Relaxed structures from a DFT study of interstitial Cr in LiNbO3 (R3c)

They can include metastable forms and reference structures, such as a clean host or a free molecule. Learned potentials proposed many of the starting structures, and made any amorphous part.

A periodic cell (CrLi16Nb16O48, net moment 4 μB), relaxed in DD-RSH-CAM with forces of up to 0.17 eV/Å left:
81
Lattice="-5.1376 -8.8986 0 -10.2753 0 0 -5.1376 -2.9662 -9.2559" pbc="T T T"
Nb -17.864 -10.375 -8.613
Nb -12.88 -10.322 -8.607
Nb -15.458 -6.048 -8.604
Nb -10.267 -5.957 -8.463
O -14.485 -10.567 -7.713
O -9.342 -10.537 -7.723
O -14.74 -4.464 -7.712
O -6.776 -2.81 -7.728
O -12.221 -8.877 -7.649
O -17.371 -8.839 -7.613
O -14.398 -7.257 -7.646
O -9.278 -7.255 -7.611
O -11.916 -6.163 -7.625
O -6.761 -6.141 -7.624
O -9.653 -4.464 -7.595
O -11.864 -2.779 -7.623
Li -10.261 -8.885 -7.014
Li -12.811 -4.49 -6.993
Li -7.73 -4.478 -6.98
Li -15.413 -8.916 -6.923
Nb -5.122 -2.972 -6.652
Nb -10.198 -2.914 -6.297
Nb -7.674 -7.455 -6.232
Nb -12.885 -7.423 -6.231
O -8.319 -5.873 -5.353
O -10.899 -10.42 -5.273
O -16.05 -10.241 -5.277
O -13.852 -8.709 -5.333
O -8.706 -8.698 -5.311
O -11.219 -7.67 -5.341
O -16.362 -7.603 -5.317
O -13.463 -5.925 -5.32
O -11.365 -4.231 -5.269
O -6.097 -4.238 -5.272
O -13.851 -3.164 -5.258
O -8.633 -3.158 -5.332
Li -17.942 -10.372 -4.715
Li -12.852 -10.367 -4.674
Li -15.385 -5.972 -4.66
Li -10.267 -5.91 -4.742
Cr -5.143 -2.982 -4.135
Nb -10.323 -8.867 -3.963
Nb -7.724 -4.514 -3.981
Nb -12.728 -4.428 -3.978
Nb -15.459 -8.967 -3.939
O -9.338 -4.629 -3.074
O -4.316 -4.495 -3.096
O -6.885 -2.933 -3.084
O -4.265 -1.478 -3.093
O -11.916 -9.107 -3.029
O -6.806 -9.142 -3.002
O -9.645 -7.455 -3.009
O -14.842 -7.342 -3.049
O -11.857 -5.763 -3
O -6.762 -5.744 -3.011
O -12.229 -2.948 -2.97
O -9.251 -1.291 -3.02
Li -12.898 -7.422 -2.367
Li -7.689 -7.458 -2.322
Li -10.243 -2.957 -2.322
Li -5.13 -2.997 -1.798
Nb -10.229 -5.913 -1.703
Nb -5.129 -5.941 -1.649
Nb -7.686 -1.482 -1.61
Nb -2.565 -1.495 -1.597
O -8.362 -8.868 -0.767
O -13.801 -6.143 -0.761
O -8.698 -2.79 -0.775
O -13.447 -8.88 -0.723
O -6.146 -7.212 -0.745
O -8.625 -6.156 -0.741
O -5.735 -4.425 -0.68
O -10.917 -4.348 -0.659
O -3.596 -2.76 -0.657
O -11.248 -1.68 -0.704
O -6.091 -1.719 -0.671
O -11.33 -7.204 -0.627
Li -15.393 -8.874 -0.27
Li -10.258 -8.902 -0.077
Li -12.85 -4.452 -0.056
Li -7.658 -4.434 -0.055

A periodic cell (CrLi16Nb16O48, net moment 4 μB), relaxed in HSE06 with forces of up to 0.18 eV/Å left:
81
Lattice="-5.1376 -8.8986 0 -10.2753 0 0 -5.1376 -2.9662 -9.2559" pbc="T T T"
Nb -17.87 -10.374 -8.613
Nb -12.871 -10.332 -8.607
Nb -15.454 -6.04 -8.607
Nb -10.27 -5.957 -8.474
O -14.493 -10.563 -7.699
O -9.356 -10.537 -7.712
O -12.203 -8.876 -7.651
O -14.406 -7.272 -7.653
O -14.729 -4.453 -7.692
O -6.766 -2.828 -7.713
O -17.356 -8.842 -7.619
O -9.28 -7.269 -7.618
O -11.931 -6.148 -7.632
O -6.77 -6.126 -7.629
O -9.648 -4.455 -7.587
O -11.866 -2.793 -7.626
Li -10.26 -8.882 -7.007
Li -12.808 -4.484 -6.983
Li -7.735 -4.482 -6.973
Li -15.415 -8.915 -6.918
Nb -5.118 -2.972 -6.613
Nb -10.2 -2.914 -6.299
Nb -12.882 -7.419 -6.233
Nb -7.679 -7.448 -6.233
O -8.346 -5.873 -5.355
O -10.926 -10.397 -5.302
O -16.064 -10.26 -5.287
O -13.844 -8.728 -5.337
O -8.702 -8.717 -5.311
O -16.346 -7.597 -5.323
O -11.207 -7.649 -5.343
O -13.489 -5.916 -5.325
O -6.106 -4.266 -5.3
O -11.348 -4.239 -5.281
O -13.819 -3.148 -5.287
O -8.624 -3.147 -5.337
Li -17.942 -10.371 -4.704
Li -12.855 -10.367 -4.668
Li -10.272 -5.904 -4.734
Li -15.388 -5.974 -4.649
Cr -5.145 -2.976 -4.166
Nb -10.321 -8.867 -3.962
Nb -7.719 -4.515 -3.977
Nb -12.732 -4.428 -3.978
Nb -15.454 -8.965 -3.942
O -9.352 -4.632 -3.056
O -4.315 -4.497 -3.099
O -6.887 -2.927 -3.087
O -4.256 -1.478 -3.091
O -11.929 -9.088 -3.027
O -6.817 -9.124 -3.006
O -9.638 -7.443 -2.99
O -14.82 -7.34 -3.047
O -11.862 -5.78 -3.001
O -6.763 -5.767 -3.01
O -12.206 -2.944 -2.972
O -9.256 -1.315 -3.026
Li -12.896 -7.417 -2.353
Li -7.692 -7.456 -2.311
Li -10.242 -2.962 -2.313
Li -5.13 -2.996 -1.826
Nb -10.231 -5.912 -1.705
Nb -5.126 -5.939 -1.651
Nb -7.686 -1.482 -1.612
Nb -2.565 -1.493 -1.603
O -8.379 -8.865 -0.758
O -13.785 -6.131 -0.755
O -8.693 -2.809 -0.774
O -13.47 -8.879 -0.723
O -6.143 -7.226 -0.743
O -8.622 -6.145 -0.736
O -10.931 -4.366 -0.666
O -5.758 -4.416 -0.689
O -3.59 -2.779 -0.663
O -11.231 -1.674 -0.707
O -6.074 -1.703 -0.678
O -11.312 -7.209 -0.634
Li -15.398 -8.877 -0.252
Li -10.26 -8.897 -0.069
Li -12.851 -4.452 -0.046
Li -7.66 -4.434 -0.046

A periodic cell (CrLi16Nb16O48), relaxed in DD-RSH-CAM with forces of up to 0.21 eV/Å left:
81
Lattice="-5.1376 -8.8986 0 -10.2753 0 0 -5.1376 -2.9662 -9.2559" pbc="T T T"
Nb -17.857 -10.369 -8.627
Nb -12.917 -10.296 -8.634
Nb -15.423 -5.991 -8.572
Nb -10.275 -5.931 -8.446
O -9.317 -10.552 -7.769
O -14.484 -10.626 -7.67
O -12.24 -8.878 -7.65
O -17.353 -8.841 -7.671
O -14.387 -7.243 -7.652
O -14.723 -4.445 -7.747
O -6.769 -2.81 -7.728
O -9.265 -7.244 -7.622
O -11.899 -6.158 -7.596
O -6.736 -6.146 -7.645
O -9.636 -4.416 -7.613
O -11.845 -2.77 -7.642
Li -10.256 -8.887 -7
Li -12.814 -4.451 -6.99
Li -7.722 -4.464 -6.982
Li -15.416 -8.911 -6.941
Nb -5.152 -2.929 -6.649
Nb -7.704 -7.451 -6.222
Nb -12.871 -7.419 -6.217
Nb -10.249 -2.953 -6.219
O -8.34 -5.924 -5.374
O -11.264 -4.263 -5.372
O -10.903 -10.388 -5.276
O -16.019 -10.338 -5.342
O -13.861 -8.714 -5.339
O -8.707 -8.737 -5.337
O -16.355 -7.66 -5.333
O -11.218 -7.665 -5.335
O -13.471 -5.915 -5.328
O -6.062 -4.242 -5.304
O -8.641 -3.179 -5.318
O -13.869 -3.136 -5.3
Li -17.949 -10.369 -4.702
Li -12.869 -10.372 -4.66
Li -15.418 -5.959 -4.674
Li -10.278 -5.914 -4.674
Cr -5.163 -2.972 -4.132
Nb -7.673 -4.526 -3.989
Nb -12.815 -4.384 -3.99
Nb -15.42 -8.896 -3.897
Nb -10.321 -8.864 -3.942
O -4.4 -4.492 -3.056
O -4.257 -1.482 -3.086
O -6.779 -9.16 -3.044
O -11.901 -9.085 -3.021
O -14.815 -7.365 -3.041
O -9.621 -7.437 -3.021
O -11.834 -5.813 -2.953
O -6.74 -5.778 -2.993
O -9.398 -4.698 -2.968
O -12.206 -2.939 -2.993
O -6.849 -2.854 -3.046
O -9.247 -1.295 -3.041
Li -12.849 -7.403 -2.312
Li -7.714 -7.419 -2.319
Li -10.244 -2.967 -2.341
Nb -10.335 -5.845 -1.756
Li -5.16 -2.969 -1.801
Nb -5.147 -5.884 -1.617
Nb -7.675 -1.512 -1.618
Nb -2.562 -1.515 -1.596
O -13.43 -8.884 -0.757
O -8.346 -8.89 -0.776
O -13.794 -6.132 -0.772
O -8.702 -2.807 -0.775
O -11.297 -7.243 -0.695
O -6.15 -7.199 -0.74
O -8.672 -6.202 -0.701
O -10.907 -4.395 -0.675
O -3.589 -2.775 -0.663
O -11.234 -1.704 -0.72
O -5.756 -4.406 -0.638
O -6.087 -1.723 -0.636
Li -15.385 -8.862 -0.254
Li -7.717 -4.457 -0.062
Li -10.266 -8.89 -0.05
Li -2.58 -4.451 -0.027
